PET-OMAD-S (machine-learned potential) gives Hf<sub>6</sub>GaBi<sub>2</sub> intermetallic (space group P-62m, no. 189) a C<sub>44</sub> of 65.03 GPa, a VRH Poisson's ratio of 0.319, an isotropic aggregate V<sub>P</sub> of 3.549 km/s, a v<sub>t</sub> (polycrystal) of 1.831 km/s and a Debye characteristic temperature from elastic data of 219.7 K.
DFT (PBEsol) gives substitutional tantalum on the hafnium site (Ta<sub>Hf</sub>) in Cu<sub>2</sub>HfP<sub>2</sub> (copper hafnium phosphide) (space group P-3m1, no. 164) (1/6 substitution) a substitution energy E<sub>sub</sub> of 1.91 eV.
HSE06+D3 gives a sheet of GaSe2 (space group P-1) (4 layers) an electron affinity of 3.84 eV.
HSE06 hybrid DFT gives substitutional nickel on the palladium site (Ni<sub>Pd</sub>) (site 1 of 3) in Pd<sub>3</sub>CuSe<sub>6</sub> (palladium copper selenide) (space group R3, no. 146) (1/12 substitution) an electronic density of states near the Fermi level (within about 0.4 eV) of 0.314 states/eV per atom.
HISS gives ordered Rb<sub>0.5</sub>K<sub>0.5</sub>C (space group Pnma, no. 62) a calculated E<sub>g</sub>^dir of 5.676 eV and a hole effective mass (harmonic mean over directions) of 2.353 m_0.
DFT (PBEsol) gives a neutral magnesium-on-zinc antisite defect (Mg<sub>Zn</sub>) in a sheet of MgZnBi intermetallic (24-site supercell, all Δμ = 0 relative to the elemental phases) a formation energy of -0.12 eV.
DFT (PBEsol) predicts that the (110) surface plane of Sc<sub>4</sub>RuAg<sub>3</sub> intermetallic (space group P4/mmm, no. 123) (6.9 Å thin film) has an electronic density of states near the Fermi level (within about 0.2 eV) of 0.963 states/eV per atom.
r2SCAN meta-GGA gives Mg2Cd2TeS3 (space group Cm) a Debye characteristic temperature from elastic data of 236.9 K.
HSE06 hybrid DFT predicts that a neutral Sr-on-Cu antisite in SrCuGe (space group P4/nmm) (24-atom cell) has an electronic density of states near the Fermi level (within about 0.4 eV) of 0.441 states/eV per atom.
N12 predicts that W<sub>2</sub>C<sub>3</sub> (tungsten carbide) (space group Imm2, no. 44) has a volume of 11.4 Å³ per atom.
HISS predicts that Hg<sub>2</sub>Cd<sub>3</sub>S<sub>4</sub>Te (space group Imm2, no. 44) has a calculated largest energy gap near the Fermi level of 1.001 eV and a calculated electronic gap between occupied and empty levels of 1.001 eV.
HSE06 hybrid DFT gives substitutional iodine on the selenium site (I<sub>Se</sub>) (site 3 of 3) in enargite-type copper selenophosphate (1/16 substitution) (remark: doubtful) a calculated largest energy gap near the Fermi level of 0.671 eV. When undoped Cu3PSe4 (Pmn21) is measured, the band gap is 1.35 eV (optical band gap).